DFT results

Within GGA-PBEsol, tetragonal CsAgO in No. 139 (started as I4/mmm) is found to have a unit-cell parameter a of 10.13 Å, a unit cell dimension c of 6.146 Å, a ρ_calc of 5.406 g cm⁻³, a mean NN distance of 2.338 Å and a shortest interatomic distance involving Ag of 2.035 Å. Experimentally, it has a = 10.243, c = 6.168 Å (diffraction). Experimentally, CsAgO (KAgO type, I-4) has a density of 5.1 g/cm³ (directly measured density).

W3TiS4Se4 in P-6m2 was studied in PBE+D3(BJ), where its ρ_calc equals 7.683 g cm⁻³, its mean NN distance equals 2.474 Å, its unit-cell parameter a equals 3.239 Å, its unit cell dimension c equals 24.83 Å and its mean Ti-site bond distance (CN = 6) equals 2.515 Å.

Within r²SCAN+D3(BJ), AuInO2 in P4/mmm is found to have a mean density of states in a window of roughly ±0.2 eV centred on EF of 0.355 states/eV per atom and a mean magnitude of the group velocity on the Fermi surface of 2.621 10⁵ m/s.

Within BLYP, orthorhombic MnFePtCo5 in No. 47 (-3.6% uniaxial strain along [001], other dimensions held) is found to have a magnetic moment of 1.27 μB/atom.

Within PBE+D3, GaSb (+1.6% uniaxial strain along [001], other dimensions held) is found to have a lowest optical-branch frequency at the BZ center (negative for an imaginary mode) of 209.0 cm^-1.

Li2CuBr3 in P-3m1 was studied in PBE+D3(BJ), where its C33 equals 62.58 GPa, its C44 equals 18.57 GPa, its ν_VRH equals 0.289, its polycrystalline longitudinal sound velocity equals 3.761 km s⁻¹, its S-wave velocity of the polycrystalline material equals 2.049 km s⁻¹ and its Debye temperature ΘD from the average sound velocity equals 252.9 K.

Within GGA-PBEsol, HgZnGaAs2 in P2/m is found to have a mean density of states in a window of roughly ±0.2 eV centred on EF of 0.350 states/eV per atom.

Within PW91, γ-Si3N4 in No. 227 is found to have a calculated min. direct gap of 3.369 eV. Experiment gives it a band gap of 4.8 eV (cubic spinel, powder, soft X-ray absorption and emission spectroscopy).

Within GGA-PBE, MgZnO2 in P3m1 (at 2.5 GPa) is found to have a calculated min. direct gap of 1.878 eV. In experiments on MgZnO2 (alloy, P63mc), the band gap is 4.5 eV (film).

tetragonal KCr2As2 in No. 139 was studied in GGA-PBE, where its enthalpy of formation equals -0.24 eV atom⁻¹.

orthorhombic CoPt2Ni9 in No. 65 was studied in PET-OMat-S (machine-learned potential), where its enthalpy of formation equals -0.04 eV atom⁻¹.

Within PBE+D3(BJ), TiF2Br2 in Cmmm (+0.8% biaxial strain in the (010) plane) is found to have a lowest optical-branch frequency at the BZ center (negative for an imaginary mode) of 34.61 cm^-1.

monoclinic PtRuNi2Si4 in No. 6 was studied in r2SCAN meta-GGA (remark: doubtful: it includes the strain energy of another functional's geometry), where its enthalpy of formation equals -0.57 eV atom⁻¹.

Within GGA-PBEsol, orthorhombic W4Mo3 in No. 42 (-1.5% biaxial strain in the (001) plane) is found to have a largest Mo–ligand distance in the first coordination shell of 2.735 Å and an out-of-plane strain ε⊥ for the (001) orientation of 1.340 %.

Within GGA-PBE, tetragonal BaFeCO2 in No. 123 is found to have a magnetic moment of 0.34 μB/atom.

orthorhombic TiNbO4 in No. 51 (-2.25% uniaxial strain along [010]) was studied in r2SCAN meta-GGA, where its strain energy equals 1.478 meV/atom and its σ (uniaxial, tension positive) equals -1.187 GPa.